compound; space group; case; lab value; functional; remark; calculated smallest direct gap [eV]
Li2PbTiO4; I-4m2; -; -; PBEsol; -; 1.317
OsSbSe; P2₁/c, No. 14; +0.8% biaxial strain in the (001) plane; -; HSE06; -; 1.959
cubic PbTiO3; Pm-3m; -; -; PBE+U; -; 2.137
Ga₂AlAs₃; Imm2, No. 44; +1.6% uniaxial strain along [010]; -; GW (G0W0 from PBE); -; 1.333
ordered Cd₀.₄Zn₀.₆Se; R3m, No. 160; -; -; rSCAN; -; 1.276
InCu₇O₄; C2/m, No. 12; -; -; optB86b-vdW; -; 0.699
SnSi11; Cm; at 2 GPa; -; HSE06; doubtful: the step to a band edge, which was taken from another method's bands, may not hold here; 0.586
GeBi₂Te₄; R-3m, No. 166; at 3 GPa; GeBi2Te4 (R-3m) at ambient pressure: band gap = 0.23 eV; vdW-DF-cx; -; 0.400
HfZr₂SnO₈; P-4m2, No. 115; -; -; HSE03; -; 3.544
MgSc₂SiO₆; P-6m2, No. 187; -; -; GW (G0W0 from PBE); -; 3.734
InGa₂N₃; P6₃mc, No. 186; +1% uniaxial strain along [11-20]; -; r2SCAN; -; 0.888
Ti2N2O; Cmc21; -; -; GW (G0W0 from PBE); -; 3.596
BN; F-43m; -; BN (hexagonal (h-BN), P63/mmc): smallest direct gap = 6.4 eV (film, 300 K, photocurrent spectroscopy); HSE06@PBE; -; 10.72
Ga4TeSe3; P3m1; +1% biaxial strain in the (0001) plane; -; GW (G0W0 from PBE); -; 0.875
Sc₅GaN₆; P2/m, No. 10; -; -; rVV10; -; 0.307
cubic Sr₂Si; -; -; -; GW (G0W0 from PBEsol); -; 0.823
In₂AlBZrO₆; R3m, No. 160; -; -; GW (G0W0 from PBE); -; 3.505
NaCuO₂; Cmcm, No. 63; -; -; TPSS; -; 0.933
TiSi₃O₈; P3, No. 143; at 1.5 GPa; -; PBE; -; 4.389
KLaO₂; R-3m, No. 166; on the lattice of KGdO2; -; PBEsol; -; 3.265
ordered Sc₀.₈In₀.₂N; R-3m, No. 166; +1% biaxial strain in the (0001) plane; -; WC; -; 1.407
TiCl₄; P2/c, No. 13; on the lattice of ZrCl4; -; HSE03; -; 3.513
hexagonal La2O2S; P-3m1; +2.25% shear strain between [11-20] and [1-100]; -; HSE06@PBE; -; 4.760
NaCuO; I4/mmm, No. 139; -4.5% biaxial strain in the (100) plane, other dimensions held; -; PBEsol+U; -; 1.626
zinc-blende Si₀.₅Ge₀.₅; -; +1% biaxial strain in the (001) plane, other dimensions held; -; LDA; -; 1.458
In₆TeS₂Se₃; -; two-dimensional (2D) nanosheet; -; LAK; -; 2.219
ordered Sn₀.₅Ge₀.₅Sb₂Se₄; -; two-dimensional (2D) nanosheet; -; HSE06; doubtful: the step to a band edge, which was taken from another method's bands, may not hold here; 0.496
BiSbSe₃; -; two-dimensional (2D) nanosheet, -2% biaxial strain in its plane; -; PBEsol; -; 1.077
ordered Sn₀.₀₆₂₅Si₀.₄₃₇₅Ge₀.₅; P-4m2, No. 115; at 2 GPa; -; PBE0@PBE; -; 1.384
SiO₂; Cc, No. 9; -3.6% uniaxial strain along [010]; unstrained SiO2 (P42/mnm): optical gap = 8.75 eV (single crystal, 290 K, optical absorption threshold); HSE06@PBE; -; 7.629
arsenopyrite-type RuSbS; -; +1.5% uniaxial strain along [010]; -; HSE06@PBE; -; 1.788
ordered As₂S₁.₅Te₁.₅; R3m, No. 160; -; -; PBE+D3(BJ); -; 0.325